Computed values

[PET-OMat-S (machine-learned potential)] MgTaCo2 intermetallic (#123), +1.6% biaxial strain in the (001) plane: atomic volume = 14.5 A^3/atom
[DFT (PBEsol)] Mg2SiO4 (#227), +1.5% uniaxial strain along [111]: E(ε) − E(0) = 1.910 meV per atom, applied uniaxial stress (σ > 0 for tension) = 4.646 GPa
[DFT (PBEsol)] SrCP2 (#166): effective mass of electrons = 0.23 m0
[hybrid DFT (HSE06)] CaLu2AlO (calcium lutetium aluminum oxide) (#123): atomic volume = 20.4 A^3/atom
[hybrid DFT (HSE06)] SrHfNb2O8 (strontium hafnium niobium oxide) (#12): mean nearest-neighbour (NN) distance of niobium for a coordination number of 4 = 1.841 Å
[DFT (PBEsol)] α-AgGaO2 (#166), -1% uniaxial strain along [0001]: atomic volume = 11.9 A^3/atom; vs observed: unstrained AgGaO2 (Pna21): volume = 13.59 Å³/atom (293 K, diffraction)
[DFT (r2SCAN)] HfTaPdSb3 (I212121): mean nearest-neighbour (NN) distance of hafnium for a coordination number of 9 = 2.947 Å
[hybrid DFT (HSE06)] NbIrRhPt intermetallic (#47): atomic volume = 14.7 A^3/atom
[DFT (r2SCAN)] Li5AgCu4 intermetallic (#65), -2.25% uniaxial strain along [100], other dimensions held (remark: doubtful): E(ε) − E(0) = 2.011 meV per atom
[BLYP] ordered In0.6Al0.4P0.4As0.6 (#44) (remark: doubtful: the gap is so narrow that the bands may be crossed or inverted): calculated minimum direct band gap = 0.143 eV
[PET-MAD-S 1.6+D3(BJ) (machine-learned potential)] ordered Mg0.2Cd0.8S0.4Se0.6 (#160): E_form = -0.94 eV per atom
[DFT (PBEsol)] NbRuNiAl intermetallic (#119): Θ_D (elastic) = 393.0 K
[PET-OMat-S (machine-learned potential)] Fe6Al3VSi2 (iron aluminum vanadium silicide) (#65), -0.8% uniaxial strain along [001]: E(ε) − E(0) = 0.676 meV per atom, applied uniaxial stress (σ > 0 for tension) = -2.382 GPa
[DFT (r2SCAN)] Co2Si (cobalt silicide) (#225), -1% biaxial strain in the (001) plane: atomic volume = 11.8 A^3/atom; vs observed: unstrained Co2Si (Pnma): volume = 10.89 Å³/atom (diffraction)
[optB86b-vdW] ordered ZnSe0.2Te0.8 (#166) (remark: doubtful: it includes the strain energy of another functional's geometry): E_form = -0.22 eV per atom
[hybrid DFT (HSE06)] monoclinic CaC2-II: calculated energy gap = 3.30 eV
[DFT (LDA)] GaAlAs2 (Pmn21): E_form = -0.40 eV per atom
[MACE-MPA-0+D3(BJ) (machine-learned potential)] In5As2PSO2 (#25): highest Gamma-point phonon wavenumber of the calculated cell = 463.5 cm^-1
[hybrid DFT (HSE06)] Zr2Si (zirconium silicide) (#140), +1.6% biaxial strain in the (001) plane: calculated energy gap = 0.00 eV; vs observed: unstrained Zr2Si (tetragonal, I4/mcm): band gap = 0 eV (metallic, no gap)
[MACE-MPA-0 (machine-learned potential)] V3Cr intermetallic (#71): E_form = -0.06 eV per atom
[SCAN+rVV10] Sn2In2STe4 (P-3m1): atomic volume = 30.0 A^3/atom
[DFT (r2SCAN)] Ta3V2CN4 (P3m1): density ρ = 11.75 g/cm³, mean distance to the closest neighbouring atom = 2.148 Å, unit-cell edge length a = 2.893 Å, lattice parameter c = 13.90 Å, average distance from the V site to its 6 nearest neighbors = 2.121 Å
[TPSS] NiWO4 (nickel tungsten oxide) (#13) (remark: not the ground state): maximum spin magnetic moment on a single atom = 1.585 Bohr magnetons; vs observed: ordered moment = 2.25 μB (single crystal, for Ni, single-crystal neutron diffraction)
[rSCAN] AuInSe2 (gold indium selenide) (#166) (remark: doubtful: it includes the strain energy of another functional's geometry): E_form = -0.41 eV per atom